First-principles data

When Ni2NbAl (space group Fm-3m) is calculated with PBE0, the magnetic moment is 0.00 μB/atom.
When Bi2Mo2O9 (space group P21/c) is calculated with r2SCAN+rVV10 (remark: without LO-TO splitting), the highest phonon wavenumber at q = 0 (without LO–TO splitting) is 919 1/cm.
We ran HSE06+D3 on Li2TiGeO5 (space group P4/nmm) (remark: of the electrons alone, at long wavelengths) and found that its refractive index is 1.83 and its n_max − n_min is 0.0474.
When hexagonal chromium monohydride (space group P63/mmc) is calculated with LDA, the spin moment per Cr atom is 0.00 Bohr magnetons.
In experiments on Ca5(BO3)3F (Cm), a = 8.129, b = 16.051, c = 3.539 Å (diffraction structure determination, on the paper's own axes). We ran rVV10 on Ca5(BO3)3F (space group Cm) and found that its lattice parameter a is 8.163 Å, its length of lattice vector b is 16.145 Å, its c lattice constant is 3.542 Å and its β angle is 100.65 deg.
When GdScS3 (space group Pnma) is calculated with BEEF-vdW, the spin moment per Gd atom is 6.89 Bohr magnetons.
When B2 LuIr (space group Pm-3m) is calculated with B3LYP, the magnetic moment is 0.07 μB/atom.
When K2PdSe10 (space group Pbam) is calculated with optB86b-vdW, the volume per atom is 28.6 Å³/atom.
When K2EuGeSe5 (space group P21/c) is calculated with PBE0, the spin moment per Eu atom is 6.93 Bohr magnetons.
We ran LDA on perovskite potassium copper fluoride (space group I4/mcm) (remark: without LO-TO splitting) and found that its highest phonon wavenumber at q = 0 (without LO–TO splitting) is 483 1/cm.
In the lab, Tl2TeI6 (P21/c) shows an optical gap of 1.47 eV (optical). When Tl2TeI6 (space group P21/c) is calculated with HSE, the computed band gap is 2.24 eV.
In the lab, YbAgGe (P-62m) shows a volume of 19.81 Å³/atom (diffraction). When YbAgGe (space group P-62m) is calculated with HSE, the volume per atom is 21.6 Å³/atom.
In the lab, ScAu2 (I4/mmm) shows a formation enthalpy of -250.2 kJ/mol, or -0.8644 eV/atom (high-temperature direct synthesis calorimetry). We ran r2SCAN0 on ScAu2 (space group I4/mmm) and found that its formation energy from the elements is -0.89 eV/atom.
When CsGeB3O7 (space group Pna21) is calculated with LDA, the formation energy from the elements is -2.52 eV/atom.
Experimentally, PtSb2 (Pa-3) has a = 6.44 Å (pyrite type). When geversite (platinum diantimonide) is calculated with GGA-PBE, the lattice parameter a is 6.553 Å.
When B20 RuGe is calculated with HSE, the formation energy from the elements is -0.44 eV/atom.
As measured, PbB4O7 (Pmn21) has a volume of 8.58 Å³/atom (293 K, diffraction). We ran BEEF-vdW on lead tetraborate (space group Pmn21) and found that its volume per atom is 8.8 Å³/atom.
In experiments on CaAl4O7 (C2/c), the formation enthalpy is -950.7 kcal/mol (298 K). We ran B3LYP on grossite (calcium dialuminate) and found that its formation energy from the elements is -3.46 eV/atom.
We ran r2SCAN0 on helvite (Be3Mn4Si3O12S) and found that its rigidity modulus μ of the isotropic aggregate is 49.8 GPa, its polycrystalline elastic modulus E is 132 GPa, its isotropic Poisson's ratio is 0.328, its single-crystal elastic constant C11 is 182 GPa, its single-crystal elastic constant C12 is 102 GPa and its single-crystal elastic constant C13 is 102 GPa.
When BaCoF4 (Cmc21) is measured, the volume is 15.02 Å³/atom (diffraction). When BaCoF4 (space group Cmc21) is calculated with r2SCAN+D3, the volume per atom is 14.7 Å³/atom.
Experimentally, HoN (Fm-3m) has a formation enthalpy of -356 kJ/mol (rock salt). We ran RPBE on NaCl-type holmium nitride and found that its formation energy from the elements is -1.55 eV/atom.
Measurements on CsYZnSe3 (Cmcm) find a band gap of 2.41 eV ((010) face, optical). We ran HSEsol on CsYZnSe3 (space group Cmcm) and found that its computed smallest direct gap is 3.05 eV.
In the lab, Ca2Mg5Si8O22(OH)2 (C2/m) shows a static permittivity of 8 (tremolite, 298 K). We ran BLYP on Ca2Mg5Si8O22(OH)2 (space group C2/m) and found that its static εr is 7.2.
In the lab, CaS (Fm-3m) shows a highest zone-centre phonon of 232 cm⁻¹ (infrared spectroscopy). We ran r2SCAN0 on rocksalt calcium sulfide (remark: without LO-TO splitting) and found that its highest phonon wavenumber at q = 0 (without LO–TO splitting) is 232 1/cm.
We ran HSE on alpha-lithium zinc phosphate (remark: of the electrons alone, at long wavelengths) and found that its refractive index is 1.57 and its n_max − n_min is 0.00904.
As measured, HfC (Fm-3m) has a shear modulus of 179 GPa (ceramic, 298 K, self-bonded sintered compact), a Young's modulus of 420 GPa (rocksalt, 298 K), a Poisson's ratio of 0.18 (cubic), a C11 of 500 GPa and a C12 of 114 GPa (B1 NaCl, 298 K). We ran OFR2 on rocksalt hafnium carbide and found that its rigidity modulus μ of the isotropic aggregate is 189 GPa, its polycrystalline elastic modulus E is 453 GPa, its isotropic Poisson's ratio is 0.197, its single-crystal elastic constant C11 is 528 GPa, its single-crystal elastic constant C12 is 110 GPa and its single-crystal elastic constant C13 is 110 GPa.
When erbium chloride (space group C2/m) is calculated with HSE, the lattice parameter a is 6.877 Å, the length of lattice vector b is 11.910 Å, the c lattice constant is 7.271 Å and the β angle is 107.84 deg.
We ran rVV10 on Co3Sn2S2 (space group R-3m) and found that its speed of sound for longitudinal waves is 4.87 km s⁻¹, its transverse sound speed cT is 2.72 km s⁻¹ and its Debye temperature is 355 K.
We ran HSE06 with spin-orbit coupling on Rb2Zn3(SeO3)4 (space group P21/c) (r²SCAN-relaxed geometry) and found that its computed smallest direct gap is 5.66 eV.
In experiments on PbHfO3 (Pbam), the bulk modulus is 142 GPa (orthorhombic perovskite). We ran HSE06+D3 on PbHfO3 (space group Pbam) and found that its K0 is 145 GPa.
Measurements on CsSmGeSe4 (P212121) find a band gap of 2.2 eV. We ran TASK on CsSmGeSe4 (space group P212121) (on the r2SCAN+rVV10 structure) (remark: 4f levels left out) and found that its computed band gap is 2.69 eV.
When CaMg2Bi2 (space group P-3m1) is calculated with MS2, the computed smallest direct gap is 0.58 eV.